Within HISS+SOC, La4O4BrClI2 (space group I4mm) is found to have a cell volume per atom of 24 Å^3/atom. Within vdW-DF2, InHg2AuTe4 (space group I-42m) is found to have a cell volume per atom of 40 Å^3/atom. monoclinic H2CdO2 was studied in DFT-r2SCAN, where its cell volume per atom equals 10 Å^3/atom. In the lab, H2CdO2 (Cm) shows a volume of 9.85 Å³/atom (diffraction). InGaAl2P4 (space group Cm) (-3% biaxial strain in the (001) plane) was studied in DFT-r2SCAN, where its cell volume per atom equals 21 Å^3/atom.